Simulation summary

Within HSE06, PrGeH (space group Cmcm) (remark: 4f levels left out) is found to have a computed E_gap of 0.00 eV.
Within r²SCAN+U, W2Cu3O9 (space group Pnma) is found to have a cell volume per atom of 14.0 Å³/atom.
Within r²SCAN+rVV10, IrY6Se5 (space group C2/m) is found to have a cell volume per atom of 24.3 Å³/atom.
Ag2CdSiSe2S2 (space group Pc) (temperature: 300) was studied in Boltzmann equation in r²SCAN, where its mean relative phonon linewidth at 300 K (r2SCAN) equals 7.2 %.
Bi2Te3 (space group R-3m) was studied in HSE06+D3, where its cell volume per atom equals 32.4 Å³/atom. When it is measured, the volume is 33.95 Å³/atom (diffraction).
Zr3Ni4As4 (space group Pm) was studied in PBEsol, where its density ρ equals 7.74 g/cc, its signed distance to the hull of all other phases (positive above) equals 46 meV/atom and its total DOS at the Fermi energy equals 0.25 per eV per atom.
Within r²SCAN+rVV10 with the gap of HSE06, with independent particles, In4SnS8 (space group R3m) is found to have a highest principal refractive index n_max (λ → ∞) of 2.56 and an E0 (Wemple-DiDomenico model) of 5.5 eV.
Sc5O(021) (space group C2/c) was studied in r2SCAN, where its E_surf equals 1.24 J/m2.
MoScMgNaO6 (space group P21) was studied in r2SCAN, where its density ρ equals 4.39 g/cc, its signed distance to the hull of all other phases (positive above) equals 52 meV/atom and its crystal binding energy relative to isolated atoms equals 5.69 eV/atom.
AlFe5Mn2 (space group P4/mmm) was studied in time-dependent r²SCAN, where its main peak position of the TDDFT energy-loss function equals 22.8 eV.
Within phonons at Γ and the response to a field (r²SCAN+rVV10), Ga2MgTe4 (space group I-4) is found to have a DC dielectric constant specified in the AMSET settings of 10.3 and an effective POP energy of 25 meV.
Rb2Te2(11-22) (space group P-62m) was studied in r²SCAN+D3, where its E_surf equals 0.29 J/m2.
Within Boltzmann equation in the hybrid HSE06, NaTa3O8 (space group Ibam) (temperature: 300) is found to have an orientationally averaged κph at T = 300 K from the BTE with HSE06 force constants of 3.21 W/(m·K), a smallest principal value of the HSE06 BTE lattice thermal conductivity tensor at 300 K of 2.69 W/(m·K), a highest-to-lowest directional ratio of lattice thermal conductivity κl at 300 K obtained by solving the BTE with HSE06 of 1.48, an average phonon linewidth as a percentage of frequency at 300 K from a BTE calculation at the HSE06 level of 3.65 % and an off-diagonal share of the lattice thermal conductivity at 300 K in an HSE06 BTE calculation of 23.39 %.
Within r2SCAN, AlZn2CuTe4 (space group I-42m) is found to have a B0 of 53 GPa.
Within r²SCAN+U, copper(I) orthovanadate (space group Cm) (NSP calculation) is found to have a cell volume per atom of 11.5 Å³/atom.
Within r2SCAN, LaSiO3F (space group P-62c) is found to have a lattice thermal conductivity κa at 300 K from r2SCAN BTE calculations of 2.06 W/(m·K), a r2SCAN lattice thermal conductivity κL in the b direction at 300 K from the phonon Boltzmann equation of 2.06 W/(m·K), a κL along c at 300 K (r2SCAN-BTE) of 1.94 W/(m·K), a κ-weighted median phonon MFP (r2SCAN, BTE, 300 K) of 19.5 nm, a κL (avg., isotopically pure, 300 K, r2SCAN-BTE) of 2.04 W/(m·K) and a τ_4ph⁻¹/τ_tot⁻¹ for heat-carrying modes (r2SCAN-BTE, T = 300 K) of 9.8 %.
InRb2Ge4As7 (space group Cm) was studied in r2SCAN, where its κ-weighted median phonon MFP (r2SCAN, BTE, 300 K) equals 12.4 nm and its τ_4ph⁻¹/τ_tot⁻¹ for heat-carrying modes (r2SCAN-BTE, T = 300 K) equals 14.9 %.
Within r²SCAN+U, NiGeTeO6 (space group P-31c) is found to have a formation energy of -1.43 eV/atom.
chalcopyrite CuGaTe2 (space group I-42d) (temperature: 300, mass of: Cu, mass: 107.9) was studied in Boltzmann equation in r²SCAN+rVV10, with Cu's mass set to 107.9, where its κl,avg (300 K, BTE, r2SCAN, mass of one element modified) equals 7.85 W/(m·K), its r2SCAN Boltzmann-transport lattice thermal conductivity κl along the best-conducting direction at 300 K after mass substitution on one element equals 7.97 W/(m·K), its r2SCAN BTE phonon thermal conductivity κph in the direction of poorest heat conduction at 300 K, with one element assigned a different mass equals 7.79 W/(m·K), its lattice thermal conductivity anisotropy κ_max/κ_min at 300 K with one element's mass changed (BTE, r2SCAN) equals 1.02, its κ_lat (avg., isotopically pure, 300 K, r2SCAN-BTE, mass of one element modified) equals 7.95 W/(m·K) and its r²SCAN BTE mode-averaged phonon linewidth normalized by frequency at 300 K with mass substitution on one element equals 1.20 %.
magnesium orthotellurate (space group R-3) was studied in r²SCAN+rVV10, where its wavenumber of the softest optical phonon equals 153 1/cm, its maximum zone-center phonon frequency with LO-TO splitting equals 816 1/cm, its total width Δω of the hyperbolic spectral ranges equals 186 1/cm and its lowest polar phonon frequency equals 285 1/cm.
Sc3GaO6 (space group Ia-3) was studied in r2SCAN, where its cell volume per atom equals 11.4 Å³/atom.
LiSiB (space group F-43m) was studied in r²SCAN+rVV10, where its density ρ equals 2.46 g/cc, its signed distance to the hull of all other phases (positive above) equals 29 meV/atom and its crystal binding energy relative to isolated atoms equals 4.43 eV/atom.
SnZnF4 (space group Cmc21) was studied in r²SCAN+rVV10, where its B0 equals 49 GPa.
Within r²SCAN+rVV10, Cd2Na(0001) (space group P6/mmm) is found to have an E_surf of 0.53 J/m2.
Within r2SCAN, TbNiGa4 (space group Cmcm) is found to have a formation energy of -0.58 eV/atom.
Within r²SCAN+U+rVV10, 2H-copper aluminum dioxide is found to have a cell volume per atom of 9.9 Å³/atom. Experimentally, it has a volume of 9.99 Å³/atom (diffraction).
Sn2In2Sr (space group P-3m1) was studied in r²SCAN+rVV10, where its cell volume per atom equals 31.1 Å³/atom.
PdBaSi2 (space group Pmmn) was studied in r2SCAN, where its density ρ equals 5.45 g/cc, its signed distance to the hull of all other phases (positive above) equals 20 meV/atom, its crystal binding energy relative to isolated atoms equals 4.50 eV/atom and its total DOS at the Fermi energy equals 0.34 per eV per atom.
Na2MgSnS4 (space group P2/m) was studied in r²SCAN+rVV10, where its total magnetic moment per atom equals 0.00 Bohr magnetons per atom.
hafnium pentatelluride (space group Cmcm) was studied in r²SCAN+rVV10 (remark: only rough, in a semimetal), where its ωp,mid/ωp,max (principal values) equals 0.96.
ZnHPO4·H2O (space group P-1) was studied in r²SCAN+rVV10, where its density ρ equals 3.18 g/cc, its signed distance to the hull of all other phases (positive above) equals -1 meV/atom and its crystal binding energy relative to isolated atoms equals 4.37 eV/atom.
CuGaSiSe4 (space group I-4) was studied in r2SCAN, where its cell volume per atom equals 23.3 Å³/atom.